Computed values

formula, symmetry, system, functional, calculated bandgap energy [eV], observed
Hg3SSe2, "Cmc21, no. 36", -, HISS, 0.46, -
Sc8Zr2ZnHg, I4/mmm, "+2% uniaxial strain along [110], other dimensions held", DFT-HSE06, 0.00, -
cubic CaZrF6, -, -, DFT (LDA), 7.22, -
ordered Hf0.5Zr0.5S2, "P2/m, no. 10", under biaxial strain of -0.8% in the (001) plane, r²SCANh, 1.67, -
In3AlAs4, Amm2, -, revPBE0, 1.59, -
Ba2TlVO6, "I4/m, no. 87", same cell size and shape as Ba2TlNbO6, DFT-PBEsol, 0.89, -
K2CaCdSb2, "P-4m2, no. 115", "ε_[100] = +2.4%, uniaxial", DD-r²SCANH, 1.58, -
HfTaMg2, "P4/mmm, no. 123", -, DFT-HSE06, 0.00, -
Mg2Sc2Au2AgZn, "P-4m2, no. 115", -, HSEsol, 0.00, -
Li3Ga, Fm-3m, -1.2% biaxial strain in the (110) plane, HSEsol, 0.00, -
Y3NiAg2, "P4/mmm, no. 123", -, DFT-HSE06, 0.00, -
RbCdClBr2, "P21/m, no. 11", under biaxial strain of -0.75% in the (001) plane, TASK, 4.90, -
K4HCl2Br, "P2/m, no. 10", -, PBEsol0, 5.40, -
WSTe, R3m, "-1.5% biaxial strain in the (0001) plane, other dimensions held", HSE06+D3(BJ), 1.09, -
SrPd2SiSb, "I4mm, no. 107", -, DFT-HSE06, 0.00, -
ScIrFeGa, "F-43m, no. 216", -, LDA (VWN), 0.00, -
Li2Ga2Se3Te, "C2, no. 5", -, DFT-PBEsol, 1.96, -
chalcopyrite CuGaS2, "I-42d, no. 122", under biaxial strain of +0.75% in the (001) plane, r²SCAN0, 3.08, "unstrained CuGaS2 (chalcopyrite, I-42d): band gap 2.4 eV (300 K)"
Sr2MgTeO6, "C2/m, no. 12", -, LC-ωPBE+SOC, 10.25, -
A15 V3Sn, "Pm-3n, no. 223", "ε_[110] = -1.5%, uniaxial", DFT-PBEsol, 0.00, "unstrained V3Sn (Pm-3n): band gap 0 eV (a metal, no gap)"
SrVNO2, "P4mm, no. 99", -, DFT-HSE06, 2.42, -
chalcostibite CuSbS2, Pnma, -, rVV10, 0.70, band gap 1.5 eV (approximate)
BaAl2Po4, "I422, no. 97", -, DFT-PBEsol, 0.75, -
TaV2 Laves phase, "Fd-3m, no. 227", "under biaxial strain of +1.6% in the (111) plane, other dimensions fixed", DFT-r2SCAN, 0.00, "unstrained TaV2 (C-15, Fd-3m): band gap 0 eV (a metal, no gap)"